DFT results

| crystal | space group | system | theory | remark | result | lab value |
|---|---|---|---|---|---|---|
| rhombohedral Li2TaNbO6 | R3 | - | PBE+U | - | theoretical maximum gap around the Fermi energy 3.447 eV; theoretical E_LUMO − E_HOMO 3.447 eV | - |
| rhombohedral GaAl3AsSb3(11-20) | R3m | film 4.3 angstroms in thickness | LDA | - | electron affinity (EA) 3.72 eV | - |
| trigonal MgZn2S2Se | P3m1 | P substitutional on Se, at a (0001) biaxial strain of +1.5% (ordered structure's axes), site fraction 1/4 | HSE06 | doubtful | net spin magnetic moment per cell 0.000 μB; maximum site-projected spin moment 0.000 μB | - |
| NiCu2 | - | film with its surfaces parallel to the (111) planes, roughly 13 Å in thickness, outermost Cu sites occupied by Pt | PBEsol | - | E_vac − E_F 5.65 eV | - |
| WGeSi | - | film with its surfaces parallel to the (100) planes, approximately 8 Å thick | LDA | - | DOS near E_F (about ±0.2 eV) 0.555 states/eV per atom | - |
| monoclinic Sn3GeSSe7 | Pm | - | SevenNet-0+D3(BJ) (machine-learned potential) | - | mean atomic volume 24.4 Å3/atom | - |
| chalcopyrite LISe | I-42d | neutral missing In atom, calculated in a cell of 32 atoms | PBEsol | doubtful: the moment doesn't fit the electron count, so bands are partly filled on this k-mesh | net spin magnetic moment per cell 0.877 μB; maximum site-projected spin moment 0.155 μB | - |
| cubic trimolybdenum heptaantimonide | Im-3m | - | PBEsol | - | a-axis length 9.540 angstrom | a = 9.559 Å (cubic Ir3Ge7-type, single crystal, X-ray diffraction) |